Simulation summary

1. hafnium manganese cobalt germanide (HfMnCoGe) (F4̄3m, cubic): GAM longitudinal wave speed c_L in a polycrystal 5.542 km/s, aggregate shear-wave velocity V_S 3.243 km/s, Debye temperature derived from elastic moduli 451.4 K
2. SnS (Pnma), +2.4% uniaxial strain along [001], other dimensions held: optB86b-vdW energy relative to the unstrained structure 1.659 meV atom⁻¹, σ_uniaxial (tensile > 0) 0.912 GPa
3. GaAlS2Se (Cm), +1% biaxial strain in the (100) plane: GGA-PBEsol V/N 22.8 Å3/atom
4. calcium palladium copper germanide (CaPdCuGe₂) (I4̄m2, tetragonal): HSE (remark: doubtful: it includes the strain energy of another functional's geometry) ΔH_f -0.57 eV per atom
5. MgSnZn2Te4 (I-4): GGA-PBEsol V/N 32.9 Å3/atom
6. Ag2SnPbBr6 (Cm), +2% biaxial strain in the (001) plane, other dimensions held: GGA-PBEsol energy relative to the unstrained structure 2.826 meV atom⁻¹, avg. in-plane stress (+ = tension) 0.589 GPa
7. CSi (Imm2, orthorhombic): CHGNet 0.3.0 (machine-learned potential) V/N 10.9 Å3/atom [measured: CSi (R3m): volume = 10.35 Å³/atom (diffraction)]
8. Ti-Cd-In compound Ti₁₀CdIn (C2/m, monoclinic): PET-OMAD-S (machine-learned potential) (remark: doubtful: it relaxed to a cell whose proportions differ from the given one's by over 8%) V/N 17.1 Å3/atom